According to r²SCAN+SOC, HfPdCuGa2 (I-4m2) has a volume of 15.9 Å³/atom.
According to DFT-PBEsol, Ti5Cr (Cmmm) has a volume of 15.6 Å³/atom.
According to DFT-HSE06, SrMgC2O6 (R-3) has a volume of 11.6 Å³/atom.
At the PET-OMat-S (machine-learned potential) level, Rh3Cu2In (P4/mmm) shows a volume of 14.4 Å³/atom.
At the r²SCAN+D3(BJ)-ATM level, RaSr2Se3 (P-3m1) shows a volume of 33.3 Å³/atom.
At the HISS+SOC level, W2Mo2Si7Ge (I4mm) shows a volume of 13.3 Å³/atom.
According to MS1, NaIrTe2 (P63/mmc) (+1.5% biaxial strain in the (0001) plane) has a volume of 26.2 Å³/atom.
According to PET-OMat-S (machine-learned potential), Nb6V4CrFe (C2/m) has a volume of 15.5 Å³/atom.
According to AM05, YScC (P2/m) (+1.6% uniaxial strain along [010]) has a volume of 20.0 Å³/atom.
According to PET-OMat-S (machine-learned potential), Hf2Ge (I4/mcm) has a volume of 19.4 Å³/atom.
At the DFT-PBEsol level, ScAu2Sb (I4/mmm) shows a volume of 19.3 Å³/atom.
According to BEEF-vdW, LaPt2Si2 (I4/mmm) has a volume of 18.6 Å³/atom.
At the MACE-MPA-0 (machine-learned potential) level, MoNiGa (I4mm) shows a volume of 13.5 Å³/atom.
According to vdW-DF2, NiAuPb2 (P-3m1) has a volume of 26.0 Å³/atom.
According to DFT-HSE06, BaIrRhC2 (I-4m2) has a volume of 15.9 Å³/atom.
In the lab, Co2As2O7 (P-1) at ambient pressure shows a volume of 11.81 Å³/atom (295 K, diffraction). At the DFT-PBEsol level, Co2As2O7 (C2/m) (at 15 GPa) shows a volume of 10.5 Å³/atom.